Simulation summary

Q: What does r²SCAN-L give for beta-NiMn (remark: doubtful: it includes the strain energy of another functional's geometry)?
A: The ΔE_f is -0.2 eV/atom.

Task: estimate the MACE-MPA-0 (machine-learned potential) result for Ag1 Cs3 Cu1 I1 (P4/mmm, tetragonal) (1/1 SL).
Answer: ΔE_f -0.4 eV/atom

Task: estimate the r²SCAN-L result for Cr1 Nb2 Rh1 (P4/mmm, tetragonal) (remark: doubtful: it includes the strain energy of another functional's geometry).
Answer: ΔE_f -0.2 eV/atom

Q: What does PET-OMat-S (machine-learned potential) give for C2 Ga1 Ge1 Mn2 Zr2 (P-6m2, hexagonal) (1/1 SL)?
A: The ΔE_f is -0.4 eV/atom.

Q: What does LDA give for Al2 Cd1 Y3 (P4/mmm, tetragonal) (remark: doubtful: it includes the strain energy of another functional's geometry)?
A: The ΔE_f is -0.4 eV/atom.

Q: What does PBEsol give for Hf2 Hg1 N1 (P63/mmc, hexagonal)?
A: The ΔE_f is -1.1 eV/atom.

Task: estimate the PBEsol result for Au1 P1 Sr1 (I-4m2, tetragonal).
Answer: ΔE_f -0.9 eV/atom

Q: What does r²SCAN give for Cd3 Tl3 Zr1 (R-3m, rhombohedral) (1/1 SL)?
A: The ΔE_f is 0.0 eV/atom.

Q: What does PET-OMat-S (machine-learned potential) give for Al1 Fe4 Ga1 Ti2 (Pmma, orthorhombic) (2/2 SL)?
A: The ΔE_f is -0.3 eV/atom.

Task: estimate the HSE06+D3(BJ) result for S4 Ta1 W1 (R3m, rhombohedral) (1/1 SL).
Answer: ΔE_f -1.1 eV/atom

Task: estimate the r²SCAN result for Fe4 Mn2 Si1 Sn1 (P4/mmm, tetragonal) (1/1 SL) (remark: doubtful: it includes the strain energy of another functional's geometry).
Answer: ΔE_f 0.1 eV/atom

Task: estimate the r²SCAN result for tungsten diboride (R-3m, rhombohedral).
Answer: ΔE_f -0.3 eV/atom

Q: What does r²SCAN+SOC give for C1 Hf1 Mg1 Nb1 (P2/m, monoclinic) (1/1 SL)?
A: The ΔE_f is -0.5 eV/atom.

Task: estimate the LDA result for Co2 Mo1 Nb1 Ru2 (P-6m2, hexagonal) (1/1 SL).
Answer: ΔE_f -0.2 eV/atom

Q: What does BLYP+D3 give for antiperovskite Ba3SnO (remark: doubtful: it includes the strain energy of another functional's geometry)?
A: The ΔE_f is -1.7 eV/atom.

Task: estimate the HSE06 result for Nb1 W5 (C2/m, monoclinic).
Answer: ΔE_f 0.0 eV/atom

Task: estimate the PBEsol result for Bi1 Cd1 N1 Sr2 (P4/mmm, tetragonal).
Answer: ΔE_f -0.6 eV/atom

Task: estimate the PBEsol result for C1 Hf1 Nb1 Se1 (P-6m2, hexagonal).
Answer: ΔE_f -1.0 eV/atom

Q: What does MACE-MPA-0 (machine-learned potential) give for ordered Sn0.5Ge0.5S2 (P2221, orthorhombic) (2/2 SL)?
A: The ΔE_f is -0.3 eV/atom.

Q: What does LDA give for lanthanum iron oxide (Pm-3m, cubic)?
A: The ΔE_f is -2.8 eV/atom.
In experiments on LaFeO3 (Pnma), the formation enthalpy is -1351 kJ/mol, or -2.801 eV/atom (compiled experimental thermochemistry).

Q: What does MACE-MPA-0 (machine-learned potential) give for Cr1 Hf1 N4 Ti2 (Cm, monoclinic)?
A: The ΔE_f is -1.4 eV/atom.

Task: estimate the PBEsol result for Pb3SnS2Te2 (Cm).
Answer: ΔE_f -0.4 eV/atom

Q: What does LDA give for a two-dimensional (2D) nanosheet of S2 Sn1 Zn1 (remark: doubtful: it includes the strain energy of another functional's geometry)?
A: The ΔE_f is -0.5 eV/atom.

Q: What does PBEsol give for Ag1 Al2 Au1 (Pm, monoclinic) (1/1 SL)?
A: The ΔE_f is -0.3 eV/atom.

Task: estimate the optPBE-vdW result for Co2 Fe1 Mn1 Si2 (P21/c, monoclinic) (2/2 SL) (remark: doubtful: it includes the strain energy of another functional's geometry).
Answer: ΔE_f -0.3 eV/atom

Q: What does PBEsol give for cubic barium zirconium oxide?
A: The ΔE_f is -3.4 eV/atom.
When BaZrO3 (Pm-3m) is measured, the formation enthalpy is -1779.5 kJ/mol (298 K).

Q: What does SCAN+rVV10 give for Ag4 Au1 Pt1 (P-3m1, trigonal) (4/4 SL) (remark: doubtful: it includes the strain energy of another functional's geometry)?
A: The ΔE_f is 0.0 eV/atom.

Task: estimate the LDA result for Cd2 N1 Sc1 (R-3m, rhombohedral) (remark: doubtful: it includes the strain energy of another functional's geometry).
Answer: ΔE_f 0.2 eV/atom

Q: What does LDA give for Au1 Pd1 Ti1 (Cmme, orthorhombic) (2/2 SL) (remark: doubtful: it includes the strain energy of another functional's geometry)?
A: The ΔE_f is -0.6 eV/atom.

Q: What does rVV10 give for Hf1 Te4 V1 (P-3m1, trigonal) (2/2 SL)?
A: The ΔE_f is -0.5 eV/atom.

Task: estimate the RPA@PBEsol result for Co3 Ir3 Ti2 (R-3m, rhombohedral) (1/1 SL) (remark: doubtful: it includes the strain energy of another functional's geometry).
Answer: ΔE_f -0.4 eV/atom

Task: estimate the mBEEF result for SrMgPF (P4/nmm).
Answer: ΔE_f -2.3 eV/atom